C54 TiSi2 (Fddd, #70), titanium-site cerium (Ce_Ti), 1 of 12 replaced by SevenNet-l3i5 (machine-learned potential) => substitutional energy 1.7 eV
SrTiN2 (P4/nmm, #129), (100) slab, 9.6-Å-thick slab by vdW-DF3-opt2 => IP 3.7 eV
Ba5Ga2Bi5 (C2/m, #12), (110) slab, 13.4-Å-thick slab by DFT-LDA => work function φ 2.8 eV
ordered AlAs0.6Sb0.4 (Cm, #8), (010) slab, 8.3-Å-thick slab by HSEsol => theoretical E_gap 1.5 eV
LiNbO2 (P6_3/mmc, #194), lithium-site manganese (Mn_Li), 25% Mn-doped by r2SCAN meta-GGA => total magnetization of the cell 4 μ_B, maximum spin magnetic moment on a single atom 3.571 μ_B
epsilon-FeSi by r²SCAN50 => theoretical largest eigenvalue gap in the neighborhood of the Fermi level 5.001 eV, theoretical energy separation between the highest filled and lowest empty states 5.001 eV; vs experiment: band gap 0.06 eV (ε, B20)
Sc4RhCo2Zn (R-3m, #166), cobalt-site iridium (Ir_Co), 12.5% Ir-doped by r2SCAN meta-GGA => density of states within about 0.4 eV of the Fermi energy 0.558 states/eV per atom, electron spin polarization in an energy window around EF -1.55 %, total magnetization of the cell 3.371 μ_B, maximum spin magnetic moment on a single atom 1.420 μ_B
Ti2Pd, (101) film, approx. thickness 12 Å, Mg instead of the outermost Ti by HSE06 hybrid DFT => work function φ 3.3 eV
SrPd3Ga (P4/nmm, #129) by GGA-PBEsol => mean atomic volume 19 Å^3/atom
Hf2Ti3N4 (P-3m1, #164), nitrogen-site oxygen (O_N) (site 2 of 2), 1 of 16 replaced by HSE12 => density of states within about 0.4 eV of the Fermi energy 0.260 states/eV per atom
CaTiN2 (Pmmn, #59), (100) slab, 9.0-Å-thick slab by r²SCAN+rVV10 => theoretical direct band gap 1.725 eV
Y3PtIn3Sn2, (10-10) film, thickness t ≈ 13 Å (ordered-cell indices), Ge substitution at the outermost Sn sites by GGA-PBEsol => theoretical E_gap 0.0 eV
orthorhombic FeB4 by HSE06 hybrid DFT => theoretical E_gap 0.0 eV; vs experiment: band gap 0 eV (a metal, no gap)
FeCu2In4 (Fmmm, #69) by r2SCAN meta-GGA => theoretical E_gap 0.0 eV
Ca3Cu7Ga2 (C2/m) by r2SCAN meta-GGA => lattice parameter a 9.148 angstrom, unit-cell edge length b 5.282 angstrom, c lattice constant 8.741 angstrom
TiAgIn, (11-20) film, approx. thickness 9 Å, Hg instead of the outermost Ag by HSE06 hybrid DFT => theoretical E_gap 0.0 eV